First-principles data

compound	space group	case	functional	remark	electron affinity (EA) [eV]	measured
GaAl4P3As2	Imm2	(100) surface, 7.9 Å film	PBE	-	4.17	-
monoclinic ordered Ga₀.₇₅Al₀.₂₅P₀.₅As₀.₅	#8	(010) slab, film 9.9 angstroms in thickness	PBEsol+D3	-	4.29	-
wurtzite MgTe	-	(101̄0) slab, film 7.9 angstroms in thickness	r²SCAN	-	3.06	-
hexagonal HgS	#186	(101̄0) slab, film 3.6 angstroms in thickness	PBEsol	-	4.29	-
PbSnSTe	R3m	(11-20) surface, 8.8 Å film	r²SCAN	-	3.57	-
monoclinic ordered W₀.₅Mo₀.₅O₃	#6	nanosheet, 1L nanosheet	rev-vdW-DF2	doubtful	7.24	-
monoclinic ordered GaP₀.₅As₀.₅	#12	(100) slab, film 13.1 angstroms in thickness	PBE	-	4.39	-
monoclinic ordered Sn₀.₅Ge₀.₅Se₂	#10	nanosheet, 1L nanosheet	LDA	-	5.80	-
zinc-blende SnC	F-43m	(110) surface, 5.3 Å film, hydrogen-capped	PBE0@PBE	-	1.76	-
orthorhombic GeS	-	nanosheet, 3 ML	rev-vdW-DF2	-	3.77	GeS (Pnma): electron affinity = 4.11 eV (photoemission ionisation energy minus band gap)
monoclinic ordered Sn₀.₅Ge₀.₅Se	#11	nanosheet, 1L nanosheet	LDA	-	4.25	-
GeSi5	P3m1	(11-20) surface, 3.9 Å film, hydrogen-capped	HSE06@PBE	-	2.68	-
RbAlO2	Pna21	(010) surface, 11.9 Å film	HSE06@PBE	-	1.45	-
hexagonal MoSeTe	#186	nanosheet, 2 ML	LDA	doubtful	5.02	-
Sn2Ge2S5Se3	-	sheet	WC	doubtful	5.52	-
monoclinic YNbO₄	#4	(001) slab, film 5.3 angstroms in thickness	PBE	-	1.17	-
trigonal Zn₃SSe₂	#156	(112̄0) slab, film 8.0 angstroms in thickness	PBE+D4	-	3.81	-
rhombohedral Al₂NP	#160	(112̄0) slab, film 6.9 angstroms in thickness	PBE+D3(BJ)	-	4.01	-
GaAlP2	P3m1	(11-20) surface, 7.8 Å film	PBEsol	-	3.88	-
hexagonal InTe	#187	nanosheet, 2 ML	r2SCAN+D3(BJ)	-	3.90	-
rhombohedral ordered Ga₀.₂Al₀.₈As₀.₆Sb₀.₄	#160	(112̄0) slab, film 4.2 angstroms in thickness	PBEsol	-	3.82	-
orthorhombic MgZn₂Te₃	#44	(100) slab, film 4.4 angstroms in thickness	r²SCAN	-	2.74	-
monoclinic Sb₂S₃	#12	nanosheet, 1L nanosheet	PBE+D3(BJ)	-	4.70	-
NiO8Cl2	R-3	sheet, 1 layer	rev-vdW-DF2	-	6.64	-
orthorhombic ordered Cd₀.₅Zn₀.₅Te	#31	(100) slab, film 9.0 angstroms in thickness	PBE	-	3.67	-
antifluorite K₂Te	-	(111) slab, film 19.0 angstroms in thickness	PBE	-	1.45	-
orthorhombic SnPtS₄	#74	(110) slab, film 7.6 angstroms in thickness	PBE0@PBE	-	4.81	-
rutile SnO₂	-	(100) slab, film 4.8 angstroms in thickness	HSE06	-	6.04	SnO2 (P42/mnm): electron affinity = 4.8 eV
rock salt MgS	-	(001) slab, film 7.8 angstroms in thickness	r²SCAN	-	2.36	-
zinc-blende SiGe	F-43m	(110) surface, 15.8 Å film, hydrogen-capped	HSE06	-	3.29	-
monoclinic Cs₄PdNiSb₄	#12	(010) slab, film 15.1 angstroms in thickness	PBE	doubtful: the cells may differ in a second way, such as a distortion that only some of them made, so their differences needn't come from the stated change	2.10	-
GaSe	-	nanosheet	PBEsol	-	3.79	-